Calculated properties

formula; symmetry; case; observed; method; remark; result
GeSiN2; No. 156; -; -; HSE06 hybrid DFT; -; theoretical Eg 2.1 eV
LaMnAu2; P4/mmm; -1% biaxial strain in the (001) plane; -; DFT (PBE); -; "density of states N(E) averaged over approximately EF ± 0.2 eV 0.630 states/eV per atom; average vF 4.567 10⁵ m/s; degree of spin polarisation around EF -16.25 %; maximum local spin moment 3.942 μB"
CrSi2; P6422; -; band gap 0.35 eV (C40 hexagonal, indirect); GW (G0W0 from PBE); -; theoretical Eg 0.5 eV
RuNiGa2; P4/mmm; -; -; revPBE; -; theoretical Eg 0.0 eV
Mg2PbP2; No. 115; -; -; MACE-MPA-0 (machine-learned potential); -; atomic volume 22 Å³ per atom
Li2Cr3BiO8; No. 166; -; -; PBE+U; -; maximum local spin moment 2.940 μB
GeSi3O8; No. 71; shear strain of +6.75% between the [010] and [100] directions; -; rigid-ion Morse (force field); without LO-TO splitting; highest Γ-point phonon frequency 1047 cm-1
SnSiC2; No. 186; +1.5% axial strain in the [11-20] direction; -; DFT (PBEsol); -; "hole conductivity effective mass (directional harmonic mean) 0.496 m_e; elastic strain energy 2.576 meV atom⁻¹; uniaxial stress (+ tensile, − compressive) 4.356 GPa"
β-tin-type InSb; No. 119; (001) in-plane biaxial strain of -0.8%; unstrained InSb (zincblende, F-43m): band gap 0.17 eV (300 K); PBE+D3(BJ); -; theoretical Eg 0.0 eV
ScVAs2; No. 166; -; -; DFT (PBEsol); -; "unit cell dimension a 3.721 angstrom; unit-cell edge length c 17.73 angstrom; mass per unit volume 5.758 g cm⁻³; ⟨dNN⟩ 2.573 angstrom; shortest V–neighbor distance in the first coordination shell 2.537 angstrom; d_max from V to its first coordination shell 2.537 angstrom"
Sr2ZrTiO6; P4/mmm; at 5 GPa; -; DFT (PBE); -; volume change -2.888 %
HfTi2N2O; No. 107; (001) in-plane biaxial strain of -1.5%; -; DFT-LDA; -; "unit cell dimension a 3.002 angstrom; unit-cell edge length c 12.98 angstrom; mass per unit volume 9.035 g cm⁻³; ⟨dNN⟩ 2.074 angstrom; shortest O–neighbor distance in the first coordination shell 2.130 angstrom; d_max from O to its first coordination shell 2.244 angstrom"
Ti4Co7Ge6; Im-3m; at 2 GPa; -; DFT (PBEsol); -; atomic volume 13 Å³ per atom
MnP-type CrP; -; (001) in-plane biaxial strain of +1.5%; unstrained CrP (Pnma): volume 12.47 Å³/atom (diffraction); PET-OMat-S (machine-learned potential); -; atomic volume 12 Å³ per atom
Ba2Mn2OSe2F2; No. 139; spin polarization neglected; -; DFT (PBEsol); -; atomic volume 17 Å³ per atom
Ti3Cr2N5; C2/m; +1.6% biaxial strain in the (010) plane, other dimensions held; -; DFT (PBEsol); -; "density of states N(E) averaged over approximately EF ± 0.2 eV 0.416 states/eV per atom; degree of spin polarisation around EF -6.41 %; maximum local spin moment 1.932 μB; elastic strain energy 9.373 meV atom⁻¹; avg. in-plane stress (+ = tension) 10.36 GPa"